First-principles data

formula, symmetry, case, method, remark, result, experiment
cubic Y2O3, #206, -, DFT-PBEsol, doubtful: two programs disagree under PBEsol, hole effective mass mh* harmonically averaged over directions 2.369 m₀, -
Na3Li3Sb2 (sodium lithium antimonide), #156, on the lattice of Na3Li3As2, RPBE, -, hole effective mass mh* harmonically averaged over directions 0.382 m₀, -
MgZn4O5 (magnesium zinc oxide), #166, -, DFT-PBE, doubtful, hole effective mass mh* harmonically averaged over directions 1.113 m₀, -
Al2BP3, #156, on the lattice of Ga2BP3, SCAN, -, hole effective mass mh* harmonically averaged over directions 0.358 m₀, -
TaNb2BiO10, Amm2, -, optB88-vdW, doubtful, hole effective mass mh* harmonically averaged over directions 6.293 m₀, -
MgCd2ZnS4 (magnesium cadmium zinc sulfide), #8, on the lattice of MgCd2ZnSe4, DFT-r2SCAN, -, hole effective mass mh* harmonically averaged over directions 0.460 m₀, -
MoO3 (molybdenum oxide), #33, +1.5% shear strain between [001] and [010], DFT (LDA), doubtful, hole effective mass mh* harmonically averaged over directions 3.374 m₀, -
Zr3SiO8, Pmmm, -, DFT-PBEsol, -, hole effective mass mh* harmonically averaged over directions 1.071 m₀, -
KBiO2, P4mm, -, revPBE+D3(BJ), doubtful, hole effective mass mh* harmonically averaged over directions 1.420 m₀, -
gamma-CuI, -, "-2.25% biaxial strain in the (111) plane, other dimensions held", GFN1-xTB (tight binding), -, hole effective mass mh* harmonically averaged over directions 0.707 m₀; strain energy Es 12.17 meV atom⁻¹; mean in-plane stress σ∥ (positive = tensile) -3.063 GPa, "unstrained CuI (γ, F-43m): hole mass = 1.4 m_e"
ScBa2NbO6, P4/mmm, +4.5% biaxial strain in the (001) plane, DFT-PBEsol, doubtful, hole effective mass mh* harmonically averaged over directions 1.587 m₀, -
SiO2, Fd-3m, -, optB88-vdW, doubtful, hole effective mass mh* harmonically averaged over directions 1.538 m₀, -
BaCdAsF, P4/nmm, -, rev-vdW-DF2, -, hole effective mass mh* harmonically averaged over directions 0.359 m₀, -
SnGeTi2O8, #47, -, DFT-PBEsol, -, hole effective mass mh* harmonically averaged over directions 1.615 m₀, -
cubic PbRbBr3, #221, -, DFT (LDA), -, hole effective mass mh* harmonically averaged over directions 0.133 m₀, -
Mo2SSe2Te, #156, +0.5% biaxial strain in the (0001) plane, WC, -, hole effective mass mh* harmonically averaged over directions 0.888 m₀, -
PbSe, -, "sheet, -1.2% biaxial strain in its plane", DFT-PBE, -, hole effective mass mh* harmonically averaged over directions 0.122 m₀; strain energy Es 3.510 meV atom⁻¹; avg. in-plane σ2D (tension > 0) -0.950 N/m, -
V2O5 (vanadium oxide), #2, +3% biaxial strain in the (100) plane, PBE+D3(BJ), doubtful, hole effective mass mh* harmonically averaged over directions 2.010 m₀, -
SnGeS3Se, #1, -, DFT-PBEsol, doubtful, hole effective mass mh* harmonically averaged over directions 0.515 m₀, -
w-BN, #186, +2.4% uniaxial strain along [1-100], revPBE, -, hole effective mass mh* harmonically averaged over directions 0.696 m₀; strain energy Es 9.108 meV atom⁻¹; longitudinal stress in uniaxial tension (+) or compression (−) 20.12 GPa, -
Ga3InSe3S, #156, +1% biaxial strain in the (0001) plane, vdW-DF-cx, -, hole effective mass mh* harmonically averaged over directions 0.142 m₀; strain energy Es 1.506 meV atom⁻¹; mean in-plane stress σ∥ (positive = tensile) 0.916 GPa, -
Pb2HfTiO6, Pmm2, +2% uniaxial strain along [010], DFT-PBEsol, doubtful, hole effective mass mh* harmonically averaged over directions 0.517 m₀, -
Li3Br2I, #139, -, DFT-PBEsol, -, hole effective mass mh* harmonically averaged over directions 0.713 m₀, -
NaLi2F3 (sodium lithium fluoride), #10, "+1% biaxial strain in the (010) plane, other dimensions held", DFT-PBEsol, doubtful, hole effective mass mh* harmonically averaged over directions 2.598 m₀, -
PbSrSn2O6 (lead strontium tin oxide), #123, -, DFT-PBE, doubtful, hole effective mass mh* harmonically averaged over directions 1.387 m₀, -
WMoS2Se2, P-6m2, +0.5% uniaxial strain along [1-100], PBE+D3(BJ), -, hole effective mass mh* harmonically averaged over directions 0.740 m₀; strain energy Es 0.255 meV atom⁻¹; longitudinal stress in uniaxial tension (+) or compression (−) 1.024 GPa, -
Al4TeSe2S, -, sheet, DFT-r2SCAN, -, hole effective mass mh* harmonically averaged over directions 0.252 m₀, -
Sr6SiGeO2, Pmma, -, DFT-PBE, doubtful: the gap is so narrow that the bands may be inverted, hole effective mass mh* harmonically averaged over directions 0.096 m₀, -
MgHgSe2 (magnesium mercury selenide), #160, at 4.5 GPa, GLLB-SC, -, hole effective mass mh* harmonically averaged over directions 0.247 m₀, -
MgZnO2 (magnesium zinc oxide), #46, -, mBJ, -, hole effective mass mh* harmonically averaged over directions 1.361 m₀, -
Ca4NaAsO3, #187, -, revTPSS, -, hole effective mass mh* harmonically averaged over directions 2.412 m₀, -
orthorhombic CsPbBr3, Pnma, +2% uniaxial strain along [100], DFT-r2SCAN, -, hole effective mass mh* harmonically averaged over directions 1.592 m₀; strain energy Es 0.493 meV atom⁻¹; longitudinal stress in uniaxial tension (+) or compression (−) 0.222 GPa, "unstrained CsPbBr3 (Pnma): hole mass = 0.24 m_e (single crystal, angle-resolved photoelectron spectroscopy)"